Computed values

lithium uranium bromide (Li2UBr6) in P-31c by HLE17 (remark: not the ground state) → largest on-site spin moment 2.390 μB
ZrS3 (zirconium trisulphide) in P2_1/m, Co on the Zr site, sublattice concentration 1/8 by DFT (LDA) (remark: doubtful: it includes the strain energy of another functional's geometry) → substitutional energy 6.12 eV
Ta-W-Mo compound Ta4W3Mo4 in C2/m, neutral W vacancy defect (next to 3 Mo, 3 Ta and 2 W), 44-atom supercell by SG4 → N(E) within ~0.4 eV of EF 0.639 states/eV per atom
vanadium gallium oxide (VGaO2), (11-20) film, slab thickness of about 8 Å, indexed in the ordered cell, Ga atoms nearest the surface replaced with In by DFT-PBEsol → N(E) within ~0.2 eV of EF 0.377 states/eV per atom, spin polarization P close to the Fermi level -9.09 %, largest on-site spin moment 0.511 μB
CdCuSi2P4 in I-4 by r²SCAN+D3(BJ) → formation enthalpy -0.19 eV atom⁻¹
Y8Pt3PSe4 in R-3m by DFT-r2SCAN → unit-cell edge length a 8.049 Å, cell length c 20.80 Å
Fe7Co5Ni2 in P4/mmm by DFT-PBEsol → N(E) within ~0.4 eV of EF 1.026 states/eV per atom, spin polarization P close to the Fermi level -70.71 %, largest on-site spin moment 2.766 μB
Sc-Pd-In compound Sc4PdIn3 in P4/mmm, (110) slab, slab thickness = 11.6 Å by DFT-r2SCAN → N(E) within ~0.2 eV of EF 0.706 states/eV per atom
cesium silver copper oxide (Cs2AgCuO4) in Amm2, neutral Cs vacancy defect (6-fold site), pure-element reservoirs, 32-atom supercell by DFT-PBEsol → formation enthalpy 3.78 eV
cesium ytterbium iodide (CsYbI3) in Pnma, (001) slab, slab thickness = 16.6 Å by HSEsol (remark: 4f levels left out) → calculated band-gap energy 4.64 eV
KGaPH in P3m1, As on the P site, sublattice concentration 1/9 by r²SCANh → calculated largest eigenvalue gap in the neighborhood of the Fermi level 2.774 eV, calculated highest occupied to lowest unoccupied eigenvalue gap 2.774 eV
MgCe2Si2 in P4/mbm, Li substituting for Mg, 1 in 6 by DFT-PBEsol → unit-cell edge length a 7.212 Å, cell length c 4.258 Å, average of the 4 shortest interatomic distances from the doping site 2.877 Å, change in cell volume per atom -0.246 %
TlSe-type In0.5Ga0.5Se in I4/mcm by r²SCAN+SOC → calculated band-gap energy 0.00 eV
Mg-In compound Mg2In3 in R-3m, (10-11) slab, slab thickness = 11.5 Å by DFT-r2SCAN → N(E) within ~0.2 eV of EF 0.388 states/eV per atom
AlB2-type tantalum diboride, Cd on the Ta site, sublattice concentration 1/24 by DFT-r2SCAN → N(E) within ~0.4 eV of EF 0.296 states/eV per atom
lanthanum bismuth aluminum oxide (LaBiAl2O6) in R3, Pb on the Bi site, sublattice concentration 1/4 by rev-vdW-DF2 → total spin moment ms of the cell 0.965 μB, largest on-site spin moment 0.184 μB
rocksaline MgMoN2 by DFT-r2SCAN → atomic volume 9.6 Å^3/atom [experiment: volume 9.68 Å³/atom (298 K, diffraction)]
BaSrF2, (11-20) film, about 9 Å thick (on the ordered crystal's own axes) by DFT-PBEsol → vacuum work function 2.22 eV
Cd5Zn5S8Se2 in Cm, Te substituting for Se (site 2 of 2), 1 in 4 by DFT-r2SCAN → unit-cell edge length a 29.00 Å, lattice parameter b 4.003 Å, cell length c 8.079 Å, average of the 4 shortest interatomic distances from the doping site 2.679 Å, change in cell volume per atom 1.170 %
Sr2GeS4 in P21/m, Pb substituting for Sr (site 2 of 2), 1 in 8 by DFT (LDA) (remark: doubtful: it includes the strain energy of another functional's geometry) → substitutional energy 3.61 eV
Co-Ni-Pt-Cu compound Co4Ni2Pt3Cu in Cm by DFT-HSE06 → calculated band-gap energy 0.00 eV
Fe-Rh-Ni compound Fe4Rh4Ni5 in P-1, neutral Ni on the Rh site, 26-atom supercell by DFT-HSE06 → N(E) within ~0.4 eV of EF 0.310 states/eV per atom, spin polarization P close to the Fermi level -33.90 %, total spin moment ms of the cell 41.93 μB, largest on-site spin moment 3.526 μB
GaAl2BAs4 in Pmm2, neutral B-on-Ga antisite, 64-atom cell by vdW-DF-cx → calculated largest eigenvalue gap in the neighborhood of the Fermi level 0.634 eV, calculated highest occupied to lowest unoccupied eigenvalue gap 0.634 eV
Sc5Sb4S in I4/mmm, (110) slab, slab thickness = 5.7 Å by SOGGA → N(E) within ~0.2 eV of EF 0.413 states/eV per atom
titanium aluminum nitride (Ti6Al2N) in Fm-3m, neutral Ti vacancy defect, 36-atom supercell by r²SCAN+D3(BJ)-ATM → N(E) within ~0.4 eV of EF 0.944 states/eV per atom
scandium rhodium copper silicide (ScRhCuSi2) in I-4m2 by SOGGA → N(E) within ~0.2 eV of EF 0.635 states/eV per atom
Zn5S3Se2 in R3m, P substituting for S (site 2 of 3), 11.1% P by DFT-r2SCAN (remark: doubtful) → total spin moment ms of the cell 0.428 μB, largest on-site spin moment 0.066 μB
Zr3Ti3Au2 in Pmm2, neutral Au vacancy (site 2 of 2), 32-atom cell, from the pure elements by DFT-HSE06 (remark: doubtful: it includes the strain energy of another functional's geometry) → formation enthalpy 4.34 eV
Y-Zn-In compound Y2ZnIn, (110) film, ~8 Å thick by vdW-DF3-opt2 → vacuum work function 3.91 eV
silver indium titanium sulfide (AgInTiS3), (010) film, slab thickness of about 8 Å, indexed in the ordered cell, In atoms nearest the surface replaced with Hg by DFT-HSE06 → calculated band-gap energy 0.00 eV
Ti-Ta-Al compound Ti4TaAl5 in P2/m by EAM (force field) → lowest zone-center optical phonon frequency (negative if imaginary) -62.36 cm⁻¹
calcium tantalum nitride (CaTaN2) in R-3m, (11-20) slab, slab thickness = 9.4 Å by r²SCAN+SOC → surface energy 1.93 J m⁻²